Computed values

| Compound | Symmetry | Case | Method | Remark | Average volume per atom [Å³ per atom] | lab value |
|---|---|---|---|---|---|---|
| H6 Na3 V1 | #148 | - | PBEsol | - | 12 | - |
| A15 Nb3Pt | Pm-3n | - | MS2 | - | 17 | volume 17.13 Å³/atom (diffraction) |
| Ba2Cu3AgO4 | C2/m | - | PET-OMAD-S (machine-learned potential) | - | 17 | - |
| NiIn2S4 (nickel indium sulfide) | #12 | - | rVV10 | - | 23 | - |
| Cu1 O1 Sc2 | #160 | (0001) in-plane biaxial strain of -1.5% | SevenNet-0 (machine-learned potential) | - | 14 | - |
| As3 Ga1 In3 Sb1 | #6 | - | SOGGA11 | - | 29 | - |
| Fe1 Ga5 La1 | #123 | - | r²SCAN | not the ground state; doubtful | 19 | - |
| Cu3 Mo2 Ni1 Ti6 | #107 | - | r2SCAN+rVV10 | - | 15 | - |
| In3AlPAs3 | Pmm2 | at 2 GPa | LDA | - | 25 | - |
| In3SbTe2 (IST) | #71 | under an applied pressure of 2 GPa | HISS+SOC | - | 28 | - |
| ZrTiSe5S | Pm | - | rVV10 | - | 23 | - |
| Al1 Hf1 Pd2 Sr1 | #119 | - | MS1 | - | 22 | - |